Heusler TiFe2Sn [Fm-3m] / GGA-PBEsol / bulk modulus 207 GPa
zinc-blende BeSe, [110] axis strained uniaxially by +2.4% / SCAN / energy relative to the unstrained cell 4.102 meV/atom / uniaxial stress, positive in tension 3.204 GPa
BeSO4 [I-4], +1.2% biaxial strain in the (001) plane / GGA-PBEsol / electron effective mass 0.62 m_e
B3 BeS, [111] axis strained uniaxially by +2.4% / PET-MAD-S 1.6 (machine-learned potential) / volume 14.7 Å³/atom
Zr₂TaWN₂ [P4mm, No. 99] / revPBE / volume 15.1 Å³/atom
NiAs-type SnCu [P6₃/mmc, No. 194], [0001] axis strained uniaxially by -1% / SevenNet-0 (machine-learned potential) / volume 19.3 Å³/atom [lab value: unstrained SnCu (P63/mmc): volume 19.33 Å³/atom (diffraction)]
Rb₃VO₈ [I-42m, No. 121] / PET-OMAD-S (machine-learned potential) / shear modulus (Hill average) 14.95 GPa / Young's modulus (Hill average) 39.07 GPa / elastic constant C11 75.48 GPa / elastic constant C12 21.84 GPa / elastic constant C13 18.11 GPa / elastic constant C33 45.37 GPa
AgCuSn₂ [P-3m1, No. 164] / MACE-MPA-0 (machine-learned potential) / shear modulus (Hill average) 18.09 GPa / Young's modulus (Hill average) 49.04 GPa / elastic constant C11 78.01 GPa / elastic constant C12 51.78 GPa / elastic constant C13 39.35 GPa / elastic constant C33 92.38 GPa
alpha-AlF₃ [R-3c, No. 167], ε_biax = -3% in the (0001) plane / PBE0@PBE / calculated smallest direct gap 11.30 eV [lab value: unstrained AlF3 (R-3c): band gap 11.0 eV (approximate value)]
fcc Ag / r²SCAN / density of states within about 0.4 eV of the Fermi level 0.256 states/eV per atom / Drude plasma energy (mean over directions) 9.339 eV / resistivity times mean free path, ρλ (mean over directions) 8.512 10⁻¹⁶ Ω m² [lab value: plasma energy 9.01 eV (Drude fit by eye to infrared optical constants)]
WC-type MoP, ε_biax = +1.5% in the (10-10) plane / GGA-PBEsol / lowest optical phonon at the zone centre (negative if imaginary) 393.5 cm⁻¹ / electron-phonon coupling constant λ 0.281 / electrons' mean free path at 300 K 10.40 nm
ZrCoBi [F-43m, No. 216] / r²SCAN / volume 19.7 Å³/atom
tetragonal KHF₂, at p = 4 GPa / GGA-PBEsol / elastic constant C33 67.57 GPa / elastic constant C44 17.34 GPa / Poisson's ratio (Hill average) 0.328 / longitudinal speed of sound in a polycrystal 5.277 km/s / transverse speed of sound in a polycrystal 2.670 km/s / elastic Debye temperature 389.7 K
SrCaPd4P4 [Cmmm] / LAK / density of states within about 0.4 eV of the Fermi level 0.356 states/eV per atom
ScGaAl₂N₄ [P-42m, No. 111], ε_biax = +3.6% in the (001) plane / PBEsol on HSE06 bands + SOC / electron mobility at 300 K (mean over directions) 817.8 cm²/(V s) / electron mobility at 300 K (in the strained plane, on average) 806.5 cm²/(V s) / electron mobility at 300 K (normal to the strained plane) 840.3 cm²/(V s)
WNbMo₂ [Fm-3m, No. 225], keeping the TaNbMo₂ lattice / r²SCAN (remark: doubtful) / density of states within about 0.2 eV of the Fermi level 0.450 states/eV per atom